DFT results

PBEsol+DMFT run on monoclinic Ta3VGa4 in Cm, No. 8 finished: calculated bandgap energy = 0.00 eV
r²SCAN run on monoclinic ZrScRh10 in C2/m, No. 12, [100] axis strained uniaxially by -2.25% (remark: without LO-TO splitting) finished: highest-frequency Γ mode without LO–TO splitting = 254 cm-1
DFT-LDA run on zinc-blende BeSe in F-43m, No. 216 finished: VRH Poisson's ratio = 0.226, longitudinal sound velocity v_l (polycrystalline) = 5.989 km s⁻¹, S-wave velocity of the polycrystalline material = 3.563 km s⁻¹, Debye temperature derived from elastic moduli = 461.2 K
DFT-LDA run on CsCl-type NiAl, [110] axis strained uniaxially by -1% (remark: without LO-TO splitting) finished: highest-frequency Γ mode without LO–TO splitting = 318 cm-1
DFT-LDA run on CsCl-type CoSi finished: average volume per atom = 10.2 Å³/atom
r²SCAN run on SC16 GaAs in Pa-3, +3% uniaxial strain along [001] (remark: without LO-TO splitting) finished: highest-frequency Γ mode without LO–TO splitting = 250 cm-1; vs expt.: unstrained GaAs (F-43m): highest zone-centre phonon 269.1 cm⁻¹ (polycrystal, 295 K, micro-Raman)
PET-OMat-S (machine-learned potential) run on MoSnO4 in P213, +3% biaxial strain in the (001) plane, other dimensions held finished: energy difference ΔE with respect to the unstrained lattice = 1.869 meV/atom, average in-plane normal stress (+ tensile, − compressive) = 0.482 GPa
HISS+SOC run on tetragonal PtS in P42/m, No. 84, +0.75% equibiaxial strain in (001) finished: calculated bandgap energy = 1.88 eV; vs expt.: unstrained PtS (P42/mmc): optical gap 1.4 eV (at an unstated temperature, by diffuse reflectance)
r²SCAN run on trigonal ScInGaAl3P6 in P3, No. 143 finished: mean electronic dielectric constant ε_∞ = 8.294, mean long-wavelength refractive index = 2.880, optical birefringence (extraordinary minus ordinary) = 0.035
HSE run on Ti2Nb in Cmcm finished: calculated bandgap energy = 0.00 eV; vs expt.: Ti2Nb (phase not stated): band gap 0 eV (a metal, no gap)
r²SCAN+rVV10 run on orthorhombic NiAsS in Pmn21, No. 31 finished: average volume per atom = 15.5 Å³/atom; vs expt.: NiAsS (P213): volume 15.28 Å³/atom (diffraction)
HSE run on tetragonal GdOH in P4/nmm, No. 129 (remark: doubtful) finished: hole effective mass (harmonic mean over directions) = 1.208 m_e
HSE run on FrCsPb2F6 in Fm-3m finished: average volume per atom = 23.2 Å³/atom
HISS run on hexagonal PtAu in P63/mmc, No. 194 finished: average volume per atom = 16.2 Å³/atom
HSE run on monoclinic Ag3Mg2BiO6 in C2/m, No. 12, with the lattice vectors of Na3Mg2BiO6 (remark: doubtful) finished: calculated E_g^dir = 1.414 eV
r²SCAN run on monoclinic AgAlSiTe2Se2 in C2, No. 5 finished: ΔE_f = -0.46 eV/atom